Simulation summary

[PBEsol] trigonal AlCr2N3 (space group P-3m1, no. 164), compare: mixture: volume in PBEsol = 8.39 Å³ per atom, formation energy in PBEsol = -0.833 eV per atom, largest moment on an atom in PBEsol = 1.95 μB
[PBEsol] hexagonal BaPd (space group P63/mmc, no. 194), compare: structure: volume in PBEsol = 36.51 Å³ per atom, formation energy in PBEsol = -0.457 eV per atom
[PBEsol] IrPd2Al2Bi (space group P4/nmm), compare: mixture: volume in PBEsol = 16.89 Å³ per atom, formation energy in PBEsol = -0.699 eV per atom
[PBEsol] Mg2SnTe4 (space group I-4), compare: mixture: volume in PBEsol = 33.81 Å³ per atom, formation energy in PBEsol = -0.477 eV per atom
[PBEsol] hexagonal gold (Au) (space group P63/mmc, no. 194), compare: elements: volume in PBEsol = 18.88 Å³ per atom, formation energy in PBEsol = 0.092 eV per atom; vs measured: Au (Fm-3m): volume = 16.96 Å³/atom (diffraction)
[PBEsol] BeAl4B2O10 (space group P21/c), compare: mixture: volume in PBEsol = 7.89 Å³ per atom, formation energy in PBEsol = -2.866 eV per atom
[PBEsol] orthorhombic Zr36Ni11N12Po (space group Pmm2, no. 25), compare: mixture: volume in PBEsol = 15.98 Å³ per atom, formation energy in PBEsol = -1.032 eV per atom
[PBEsol] tetragonal hafnium carbodiimide (Hf(CN2)2) (space group P42/mnm, no. 136), compare: mixture: volume in PBEsol = 17.02 Å³ per atom, formation energy in PBEsol = -0.517 eV per atom
[PBEsol] triclinic PbCu15Zn8GaSn7S32 (space group P1, no. 1), compare: mixture: volume in PBEsol = 19.68 Å³ per atom, formation energy in PBEsol = -0.476 eV per atom
[PBEsol] cubic ScHf3P4 (space group Pm-3m, no. 221), compare: mixture: volume in PBEsol = 17.49 Å³ per atom, formation energy in PBEsol = -1.392 eV per atom
[PBEsol] LaI2Cl (space group Cmcm), compare: mixture: volume in PBEsol = 41.53 Å³ per atom, formation energy in PBEsol = -1.856 eV per atom
[PBEsol] monoclinic Sc4Hf2Ta4SnC8 (space group P2/m, no. 10), compare: mixture: volume in PBEsol = 13.87 Å³ per atom, formation energy in PBEsol = -0.775 eV per atom, largest moment on an atom in PBEsol = 0.00 μB
[PBEsol] cubic TiFeSb (space group F-43m, no. 216), compare: mixture: volume in PBEsol = 16.87 Å³ per atom, formation energy in PBEsol = -0.399 eV per atom, largest moment on an atom in PBEsol = 0.95 μB
[PBEsol] orthorhombic ordered HfGe0.5Si1.5 (space group Pmmn, no. 59), compare: mixture: volume in PBEsol = 16.26 Å³ per atom, formation energy in PBEsol = -0.635 eV per atom
[PBEsol] cubic Sm3Ru4Ge13 (space group Pm-3n, no. 223), compare: mixture (remark: 4f levels left out): volume in PBEsol = 18.11 Å³ per atom, formation energy in PBEsol = -0.492 eV per atom; vs measured: volume = 18.32 Å³/atom (diffraction)
[PBEsol] orthorhombic Pt3Sn2 (space group Cmcm, no. 63), compare: mixture: volume in PBEsol = 18.61 Å³ per atom, formation energy in PBEsol = -0.470 eV per atom